{"formula": "BiMnTaO6", "sg": "P-31c", "xc": "derived from a Pourbaix diagram (r2SCAN+U, with tabulated energies of ions and oxides)", "largest driving force per Mn atom to decompose in water at pH 0 from 1.23 to 1.8 V [eV]": 0.95}
{"formula": "NaPZn", "sg": "P4/nmm", "xc": "DFT (r2SCAN)", "density [g/cm³]": 3.56, "energy above competing phases [meV/atom]": 21, "cohesive energy [eV/atom]": 2.51}